r2SCAN+rVV10 gives Ba3La2As4 [Cmcm] (without spin polarization) a density of 5.61 g/cm³ and a cohesive energy of 4.49 eV/atom.
HSE predicts that RbDySe4 [P4/nbm] (remark: 4f levels left out) has a computed least direct gap of 2.07 eV.
GGA-PBE gives La2Si2O7 [C2/m] a magnetic moment of 0.00 μB per atom.
r²SCAN gives Y3MgH4 [P-43m] a density of 3.52 g/cm³, an energy above competing phases of 232 meV/atom, a cohesive energy of 3.32 eV/atom and a states at Fermi level of 0.38 per eV per atom.
r²SCAN gives CaCdP8 [P1] a formation energy of -0.36 eV per atom.
r2SCAN+rVV10 gives BaZnSbF [P4/nmm] a magnetic moment of 0.00 μB per atom.
HSE06+D3 predicts that BeIF [P21/c] has a computed band gap of 6.01 eV.
r²SCAN gives Mn2VGa [Fm-3m] a largest atomic moment of 3.38 μB, a magnetisation of 0.93 T and a size of the spin polarisation at Fermi level of 5 %. In the lab, it shows an ordered moment of 1.28 μB (for Mn, with roughly 8% anti-site disorder, at 6 K, by neutron diffraction) and a saturation moment per atom of 0.47 μB (L21, at 4.2 or 5 K).